With DFT (PBE), we obtain for LaB6 (Pm-3m) a volume of 10.2 A^3/atom. Experimentally, LaB6 (Pm-3m) has a volume of 10.26 Å³/atom (diffraction).
Calculations on ScInN2 (P3m1) with DFT (PBEsol) yield a crystal density of 5.274 g/cm3, a mean distance to the closest neighbouring atom of 2.110 Å, a unit-cell edge length a of 3.535 Å, a c-axis length of 5.463 Å and a ⟨d_NN⟩ (In site, 4-fold coordination) of 2.157 Å.
With optB86b-vdW, we obtain for TaNiAl₂ (I-4m2, tetragonal) (-3% uniaxial strain along [001]) a volume of 14.5 A^3/atom.
With MACE-MPA-0+D3(BJ) (machine-learned potential), we obtain for CdZn2Se3 (P3m1) (P3m1 order with 17% unlike pairs) an E_f of -0.63 eV atom⁻¹.
Calculations on BaFe₂TiO₆ (R3, rhombohedral) (+1% uniaxial strain along [0001]) with HSEsol yield a computed E_g^dir of 3.012 eV and a largest local magnetic moment (spin contribution) of 4.112 Bohr magnetons.
With PBE+D3(BJ), we obtain for 2H-gallium monosulfide (+2% biaxial strain in the (0001) plane) (remark: without LO-TO splitting) a highest Γ-point phonon frequency of 355 cm^-1. In the lab, unstrained GaS (layered hexagonal, P63/mmc) shows a highest zone-centre phonon of 359 cm⁻¹ (Raman spectroscopy).
With CHGNet 0.3.0 (machine-learned potential), we obtain for CuAu-type InGaAs₂ (-0.8% biaxial strain in the (001) plane) a volume of 26.6 A^3/atom.
With optB86b-vdW, we obtain for CdSiSe₃ (Cm, monoclinic) (at 1.5 GPa) a computed E_gap of 0.23 eV.
With PET-OMAD-S (machine-learned potential), we obtain for SnSi₇ (P-43m, cubic) (+1% biaxial strain in the (001) plane, other dimensions held) an E_strain of 2.374 meV/atom and an average in-plane stress (σ_xx + σ_yy)/2 (tensile > 0) of 1.717 GPa.
Calculations on Be₄EuCo₄ (P4₂/nmc, tetragonal) with PBE+U yield an E_f of 0.00 eV atom⁻¹.
Calculations on MgSnS₂ (P4/nmm, tetragonal) with r2SCAN meta-GGA (remark: doubtful: it includes the strain energy of another functional's geometry) yield an E_f of -0.82 eV atom⁻¹.
With PET-OMat-S (machine-learned potential), we obtain for LaNbC2 (R-3m) a C44 of 116.2 GPa, an isotropic Poisson ratio (VRH) of 0.244, a speed of sound (longitudinal, polycrystalline) of 6.569 km/s, a transverse wave speed c_T in a polycrystalline solid of 3.823 km/s and a Debye temperature from elastic wave velocities of 514.2 K.
Calculations on Cs2Pb2Br5I (Cmmm) (-0.8% biaxial strain in the (010) plane) with PET-OMat-S (machine-learned potential) yield an E_strain of 0.829 meV/atom and an average in-plane stress (σ_xx + σ_yy)/2 (tensile > 0) of -0.374 GPa.
Calculations on Y₄Pd₄AlBi (P4/m, tetragonal) (+3% uniaxial strain along [100]) with AM05 yield a mean density of states in a window of roughly ±0.2 eV centred on E_F of 0.604 states/eV per atom.
With DFT-LDA, we obtain for Fe₂SeTe (P4mm, tetragonal) (-2.4% biaxial strain in the (001) plane) a magnetization M of 0.87 μB/atom.
Calculations on Fe₂CoPd₅ (P4/mmm, tetragonal) with DFT (PBE) (remark: doubtful: the average over energy may be far from the value at the Fermi level itself, and can even change the other way) yield a mean density of states in a window of roughly ±0.2 eV centred on E_F of 0.668 states/eV per atom and a spin polarisation near the Fermi level of -52.29 %.
Calculations on Al₂NP (P3m1, trigonal) with r²SCAN+D3(BJ) yield an E_f of -0.65 eV atom⁻¹.
Calculations on Si₂SnGe (P31m, trigonal) (-3% biaxial strain in the (0001) plane) with GFN1-xTB (tight binding) yield an E_strain of 20.34 meV/atom and an average in-plane stress (σ_xx + σ_yy)/2 (tensile > 0) of -4.450 GPa.
Calculations on mercury difluoride (HgF₂) (Fm-3m, cubic) (at 10 GPa) with PBE0@PBE yield a computed E_g^dir of 3.739 eV.
With MACE-MPA-0 (machine-learned potential), we obtain for Pb₂ZrRuO₆ (P4mm, tetragonal) (at 8 GPa) a volume of 13.4 A^3/atom.
Calculations on MgCuO2 (Amm2) with PET-OMat-S (machine-learned potential) yield a G_H of 54.05 GPa, a Hill-averaged Young's modulus of 141.4 GPa, a max. Γ phonon freq. (computed cell) of 548.8 cm^-1, an isotropic Poisson ratio (VRH) of 0.308, a speed of sound (longitudinal, polycrystalline) of 6.611 km/s and a transverse wave speed c_T in a polycrystalline solid of 3.483 km/s.
With vdW-DF-cx, we obtain for AlCo (Pm-3m, cubic) (on the lattice of TiCo) a magnetization M of 0.00 μB/atom.
With vdW-DF-cx, we obtain for Sc₂InAlN₄ (C2/m, monoclinic) (+4.5% shear strain between [100] and [010]) a computed E_gap of 1.49 eV.
Calculations on Ti3GeO8 (Cmmm) (+2.4% biaxial strain in the (010) plane) with HSE06 hybrid DFT yield a computed E_gap of 2.88 eV.